First-principles data

ordered SnGeTe$_{2.25}$S$_{0.75}$ (P1), uniaxial ε_[100] = -4.5%, ε$_⊥$ = 0 by rVV10 (remark: doubtful: the gap is so narrow that the bands may be inverted) → electron effective mass 0.19 mₑ
YGaO$_3$ (R32) by PBEsol → bulk modulus B 173 GPa
Hf$_2$TiN$_3$ (I4/mmm), applied [110]–[001] shear of +4.5% by PBE → density of states within about 0.2 eV of the Fermi energy 0.335 states/eV per atom, E$_{strained}$ − E$_{unstrained}$ 8.829 meV/atom, tangential stress 5.532 GPa
Ba$_4$PbO$_5$ (I4/mmm) by PBEsol (remark: doubtful: it includes the strain energy of another functional's geometry) → formation enthalpy -2.26 eV atom⁻¹
layered LiNbO$_2$, (0001) in-plane biaxial strain of +1% by MACE-MPA-0 (machine-learned potential) → frequency of the lowest Γ-point optical mode (negative values denote imaginary frequencies) 61.41 cm-1
ferberite (FeWO$_4$) (P2/c), ferromagnetic (001) planes stacked antiferromagnetically by PBE → volume per atom 11.3 Å3/atom; vs experiment: FeWO4 (P2/c): volume = 11.66 Å³/atom (diffraction)
MgCoAsCl (P3m1) by SCAN → density of states within about 0.2 eV of the Fermi energy 0.265 states/eV per atom, average Fermi velocity 5.994 10⁵ m/s, electron spin polarization in an energy window around E$_F$ -18.74 %, maximum spin magnetic moment on a single atom 1.833 Bohr magnetons
MoSTe, sheet, isotropic in-plane strain of -2% by HSE06@PBE (remark: doubtful) → electron affinity (EA) 2.96 eV
NiZnTi$_2$O$_6$ (R3), [1-100] axis strained uniaxially by -1% by PBEsol (remark: doubtful) → electron effective mass 2.66 mₑ
MgSn (R-3m) by PBEsol → volume per atom 23.5 Å3/atom
MgZn3O4 (Amm2), +1% uniaxial strain along [100] by PBEsol → distance from Zn to its farthest first-shell neighbor 2.023 Å, mean strain normal to the load axis -0.477 %
Ti$_8$N$_5$ (P-4m2), (100) in-plane biaxial strain of -0.75% by PBEsol → calculated E$_{gap}$ 0.00 eV
CuMnO$_2$ (P4/mmm), at a pressure of 6 GPa by PBE → unit-cell edge length a 2.916 Å, lattice parameter c 4.666 Å, calculated density 6.298 g/cm³, mean nearest-neighbour distance 2.062 Å, min. Cu–1NN distance 2.062 Å, distance from Cu to its farthest first-shell neighbor 2.062 Å; vs experiment: CuMnO2 (crednerite, C2/m) at ambient pressure: density = 5.3 g/cm³
Sr$_2$TiSnO$_6$ (P4/mmm) by PBEsol (remark: doubtful) → hole conductivity effective mass (directional harmonic mean) 1.072 mₑ
CaAgAs (P6$_3$/mmc) by PBEsol → volume per atom 21.7 Å3/atom; vs experiment: CaAgAs (P-62m): volume = 21.32 Å³/atom (diffraction)
Nb4Co7Cu (P2/m), +1.5% uniaxial strain along [001] by r2SCAN → calculated E$_{gap}$ 0.00 eV
ScGaO$_3$ (Cm), (010) in-plane biaxial strain of -0.8% by r2SCAN → volume per atom 11.1 Å3/atom
Mg$_3$Y$_2$Bi$_4$ (P-43m) by PBE → formation enthalpy -0.35 eV atom⁻¹
ordered Ge$_{0.125}$Si$_{0.875}$ (Pm) by PBEsol (remark: doubtful: it includes the strain energy of another functional's geometry) → formation enthalpy 0.01 eV atom⁻¹
Ni$_6$GaBi (Pmm2), (010) in-plane biaxial strain of +1.5% by PET-OMat-S (machine-learned potential) → E$_{strained}$ − E$_{unstrained}$ 2.888 meV/atom, average in-plane normal stress (+ tensile, − compressive) 2.681 GPa
Cd$_3$S$_2$Te (P3m1), (0001) in-plane biaxial strain of -2% by Stillinger-Weber (force field) (remark: without LO-TO splitting) → highest optical phonon frequency at Γ 371 cm-1
HfZrTaS$_6$, sheet, isotropic in-plane strain of +0.75% by PBE → mean nearest-neighbour distance 2.514 Å, separation of the outermost nuclei along the surface normal 2.977 Å, min. S–1NN distance 2.471 Å, distance from S to its farthest first-shell neighbor 2.593 Å
HfPtSe$_2$Te$_2$ (P2/m), at a pressure of 1.5 GPa by TPSS (remark: doubtful) → density of states within about 0.2 eV of the Fermi energy 0.269 states/eV per atom
CdSeO$_3$ (Pnma), (010) in-plane biaxial strain of +2.4% by HSE06 → calculated E$_{gap}$ 4.69 eV